DFT results

Task: estimate the HSE06 hybrid DFT result for a Ga substitutional on Al (site 2 of 2) in tetragonal Zn3Al2Sn3N8 (#81) (1 out of 4) (remark: doubtful: it includes the strain energy of another functional's geometry).
Answer: substitution energy 1.9 eV

Q: What does HSE06 hybrid DFT give for tetragonal ScNbGe (#139)?
A: The density of states within about 0.2 eV of the Fermi level is 0.760 states/eV per atom.

Task: estimate the HSE06 hybrid DFT result for rhombohedral CdZn3Se3Te (#160).
Answer: hole mass (harmonic mean over directions) 0.292 m_e

Q: What does PBEsol+D3(BJ) give for a two-dimensional crystal of δ-gallium selenide (#186) (1L)?
A: The ionization energy is 5.9 eV.
As measured, GaSe (P-6m2) has an ionisation energy of 5.4 eV (ultraviolet photoemission in ultrahigh vacuum).

Q: What does r2SCAN+rVV10 give for a Pb substitutional on Al in orthorhombic yttrium orthoaluminate (#62) (1 out of 8)?
A: The net spin moment of the cell is 1 μB and the largest spin moment on one atom is 0.220 μB.

Q: What does GGA-PBEsol give for a neutral vacant Ag site in tetragonal Au9Ag2Sn (#123) (24-site supercell)?
A: The density of states within about 0.4 eV of the Fermi level is 0.360 states/eV per atom.

Q: What does GGA-PBEsol give for a Se substitutional on Si in X1-LSO (1 out of 4)?
A: The computed widest gap near the Fermi level is 3.101 eV and the computed gap between filled and empty levels is 3.101 eV.
As measured, undoped Lu2SiO5 (C2/c) has an optical gap of 6.6 eV (8 K).

Task: estimate the GGA-PBEsol result for the (100) surface of tetragonal BaFeP (#129) (17.1 Å thick film).
Answer: density of states within about 0.2 eV of the Fermi level 0.906 states/eV per atom

Q: What does SevenNet-l3i5+D3(BJ) (machine-learned potential) give for monoclinic barium diselenite (#15)?
A: The volume is 17 Å³/atom.

Task: estimate the vdW-DF-C09 result for a Ba substitutional on La (8-fold site) in monoclinic La4CuO7 (#12) (1 out of 12).
Answer: density of states within about 0.4 eV of the Fermi level 0.134 states/eV per atom

Q: What does DFT-LDA give for the (100) surface of orthorhombic AgCuNiSn (#40) (8.7 Å thick film)?
A: The density of states within about 0.2 eV of the Fermi level is 0.468 states/eV per atom.

Task: estimate the GGA-PBEsol result for orthorhombic V3Ru (#63).
Answer: volume 13 Å³/atom

Q: What does GGA-PBEsol give for a neutral La vacancy (site 1 of 3) in La5YIn6 (C2/m) (24-atom cell) (remark: doubtful: it relaxed to a cell whose proportions differ from the given one's by over 8%)?
A: The density of states within about 0.4 eV of the Fermi level is 0.846 states/eV per atom.

Task: estimate the r2SCAN+rVV10 result for a neutral V vacancy in NiSe2V2O10 (P-1) (30-atom cell).
Answer: net spin moment of the cell 3 μB and largest spin moment on one atom 1.146 μB

Q: What does r2SCAN meta-GGA give for a neutral vacant C site in rhombohedral Ti3Hf2C2N3 (#166) (40-atom supercell, elemental reference states)?
A: The defect formation energy is 1.7 eV.

Q: What does HSE06 hybrid DFT give for a neutral vacant P site (site 1 of 3) in tetragonal Y2RuNi3P4 (#115) (30-site supercell)?
A: The density of states within about 0.4 eV of the Fermi level is 0.344 states/eV per atom.

Q: What does SevenNet-l3i5 (machine-learned potential) give for the (100) surface of tetragonal TiV3 (#129) (7.5 Å thick film)?
A: The surface energy is 2.1 J/m2.

Q: What does GFN1-xTB (tight binding) give for a Sn substitutional on Si (site 7 of 11) in monoclinic Si11C3 (#8) (1 out of 33)?
A: The density of states within about 0.4 eV of the Fermi level is 0.121 states/eV per atom.

Task: estimate the r2SCAN meta-GGA result for Si substituting for N in MgHfN2 (R-3m) (1 in 14).
Answer: lattice constant a 3.239 Å, lattice constant c 15.48 Å, mean distance from the doped site to its 6 nearest neighbours 2.498 Å and change in volume per atom 5.360 %

Task: estimate the SOGGA11 result for Fe2Ni12AlGa (I4/mmm).
Answer: density of states within about 0.4 eV of the Fermi level 0.925 states/eV per atom, spin polarisation near the Fermi level -25.47 % and largest spin moment on one atom 2.663 μB

Task: estimate the rSCAN result for hexagonal Hf3Zr3CoIn2 (#189) (remark: doubtful: it includes the strain energy of another functional's geometry).
Answer: energy of formation -0.3 eV/atom

Q: What does r2SCAN meta-GGA give for the (100) surface of orthorhombic Ca2MgAsSb (#36) (8.8 Å thick film)?
A: The surface energy is 0.9 J/m2.

Q: What does r2SCAN meta-GGA give for O substituting for P in Zr5Pb3P (P63/mcm) (1 in 4)?
A: The density of states within about 0.4 eV of the Fermi level is 0.514 states/eV per atom.

Q: What does HSE06 hybrid DFT give for the (100) surface of orthorhombic PbHg4Se5 (#44) (8.8 Å thick film)?
A: The electron affinity is 4.0 eV.

Task: estimate the r2SCAN meta-GGA result for Pb2CN2BrCl (Cm).
Answer: transverse speed of sound in a polycrystal 1.498 km/s and elastic Debye temperature 176.7 K

Task: estimate the N12 result for a neutral C interstitial in WPd4 (R-3m) (35-atom cell, from the pure elements) (remark: doubtful: it includes the strain energy of another functional's geometry).
Answer: defect formation energy 0.9 eV

Q: What does rVV10 give for a two-dimensional crystal of trigonal IrSF (#156) (2-layer-thick film)?
A: The cleavage energy is 0.6 J/m2.

Q: What does HSE06 hybrid DFT give for rhombohedral Sc2InGa2N5 (#166)?
A: The computed widest gap near the Fermi level is 2.088 eV and the computed gap between filled and empty levels is 2.088 eV.

Task: estimate the HSE06 hybrid DFT result for orthorhombic Ni2VP3 (#26).
Answer: density of states within about 0.4 eV of the Fermi level 0.274 states/eV per atom

Task: estimate the PET-OMat-S (machine-learned potential) result for Ni substituting for Al in purple plague (AuAl2) (Fm-3m) (1 in 16).
Answer: substitution energy 1.1 eV

Q: What does DFT-LDA give for monoclinic Pb6Sn6S8Te3Se (#8) (remark: doubtful: it includes the strain energy of another functional's geometry)?
A: The energy of formation is -0.5 eV/atom.

Task: estimate the HISS result for HfTiCu (P4/nmm).
Answer: density of states within about 0.2 eV of the Fermi level 0.324 states/eV per atom